Within DFT-PBEsol, Ga5P4As [I-4m2] is found to have an atomic volume of 21 A^3/atom.

A Cd-on-Si substitution (CdSi) in C40 CrSi2 [P6222] (1 in 18) was studied in AM05 (remark: doubtful: it includes the strain energy of another functional's geometry), where its ΔE_sub equals 3.3 eV.

Experiment gives TiPo (P63/mmc) a volume of 22.66 Å³/atom (diffraction). Within DFT-r2SCAN, TiPo [P63/mmc] is found to have an atomic volume of 24 A^3/atom.

Within MVS, a freestanding sheet of CdBr2 [R-3m] (1 layer) is found to have a m_e* of 0.41 m_e.

Within r²SCAN+rVV10, an Al-on-Zn substitution (AlZn) in MnZn2PN4 [Fmm2] (1 in 8) is found to have a ΔE_sub of -2.8 eV.

Zn8Te3Se5 [Cm] was studied in sX-LDA (remark: doubtful: it includes the strain energy of another functional's geometry), where its alloy formation enthalpy from the R-3m parent compounds ZnTe and ZnSe equals 9.342 meV atom⁻¹.

Within HLE17, a neutral H interstitial defect (H_i) in FeCaTeO6 [P312] (27-atom cell) is found to have a total magnetic moment per cell of 13 μB and a largest single-site spin moment (m_max) of 3.657 μB.

Within optB88-vdW, Ca4As7P [Cm] is found to have an atomic volume of 23 A^3/atom.

A Ti-on-Sc substitution (TiSc) in PtRh2Sc [P4/mmm] (1 in 8) was studied in DFT-r2SCAN, where its ΔE_sub equals 0.1 eV.

Within rSCAN, a sheet of InSe is found to have a m_e* of 0.19 m_e.

The neutral P vacancy (VP) (site 1 of 2) in K2P3 [Fddd] (40-atom cell) was studied in r²SCAN+D4, where its total magnetic moment per cell equals 1 μB and its largest single-site spin moment (m_max) equals 0.169 μB.

Within DFT-PBEsol, the (110) surface of MgPd5Al4 [P4/mmm] (8.6 Å film) is found to have a surface formation energy of 1.4 J m⁻².

The neutral Sn vacancy (VSn) in SnAg6Sb [P4/mmm] (32-atom cell, from the pure elements) was studied in WC (remark: doubtful: it includes the strain energy of another functional's geometry), where its E_form equals 1.6 eV.

Pt5W(100) surface [Cmmm] (7.8 Å film) was studied in DFT-PBEsol, where its DOS within ~0.2 eV of E_F equals 0.890 states/eV per atom.

TaNbVO6 [Cm] was studied in AK13, where its net spin moment equals 0.3 Bohr magnetons per atom.

Within MS-B86bl, PdPt5Fe4 [P4/mmm] is found to have a DOS within ~0.4 eV of E_F of 0.760 states/eV per atom, a spin polarisation near the Fermi level of -32.98 % and a largest single-site spin moment (m_max) of 3.186 μB.

A sheet of WMo4Se10 [Cm] (2 layers) was studied in PET-OMat-S+D3(BJ) (machine-learned potential), where its cleavage energy equals 0.6 J m⁻².

The (110) surface of CaPtZn3 [Cmcm] (20.5 Å film) was studied in DFT-r2SCAN, where its work function φ equals 4.0 eV.

Within MACE-MPA-0 (machine-learned potential), Ni2Pd13(010) surface [P-1] (12.6 Å film) is found to have a surface formation energy of 1.6 J m⁻².

Within HSEsol, the (100) surface of BaSn2Ge2 [I4/mmm] (7.4 Å film) (remark: doubtful: it includes the strain energy of another functional's geometry) is found to have a surface formation energy of 0.4 J m⁻².

The neutral Fe vacancy (VFe) in Al5Fe [I4/mcm] (24-atom cell) was studied in HISS, where its DOS within ~0.4 eV of E_F equals 0.321 states/eV per atom.

A Te-on-I substitution (TeI) (site 1 of 4) in TlCa2NaI6 [Amm2] (1 in 18) was studied in HSE03, where its calculated largest energy gap near the Fermi level equals 2.714 eV, its calculated energy gap between occupied and unoccupied states equals 0.863 eV, its total magnetic moment per cell equals 1 μB and its largest single-site spin moment (m_max) equals 0.453 μB.

Within HSEsol, a Hf-on-Zr substitution (HfZr) (next to 3 C) in AlZr3CN [P-3m1] (1 in 18) is found to have a DOS within ~0.4 eV of E_F of 0.304 states/eV per atom.

The neutral Sc vacancy (VSc) (site 2 of 2) in TiSc3N4 [Cmmm] (32-atom cell, from the pure elements) was studied in DFT-PBEsol, where its E_form equals 6.3 eV.

Within DFT-HSE06, TiLu2MgO6(010) surface [P21/c] (5.5 Å film) is found to have a surface formation energy of 1.3 J m⁻².

Ni2HfGe2 [P4/nmm] was studied in DFT-PBEsol, where its DOS within ~0.4 eV of E_F equals 0.468 states/eV per atom.

Within PET-OMat-S (machine-learned potential), MoPt6Ni5 [Immm] is found to have a G_VRH of 89.49 GPa, an aggregate Young's modulus Y (VRH) of 236.6 GPa, an isotropic Poisson ratio (VRH) of 0.322, a polycrystalline longitudinal sound velocity of 4.639 km/s, an aggregate shear-wave velocity V_S of 2.378 km/s and a θ_D^el of 331.9 K.

PtSiS [Pca21] was studied in WC, where its calculated minimum direct band gap equals 1.736 eV.

Within DFT-PBEsol, the neutral Al vacancy (VAl) in Al2Zr5Sb [Fmmm] (32-atom cell) (remark: doubtful: the average over energy may be far from the value at the Fermi level itself, and can even change the other way) is found to have a DOS within ~0.4 eV of E_F of 1.051 states/eV per atom.

Ir8Mo(100) surface [I4/mmm] (12.2 Å film) was studied in DFT-HSE06, where its work function φ equals 4.6 eV.

Within HSE12, the (110) surface of V4MoPt5 [P4/mmm] (7.6 Å film) is found to have a calculated band gap of 0.0 eV.

As substituting for Bi in Ba2BiTaO6 [C2/m] (1 in 4) was studied in PET-MAD-S 1.6 (machine-learned potential), where its ΔE_sub equals -0.1 eV.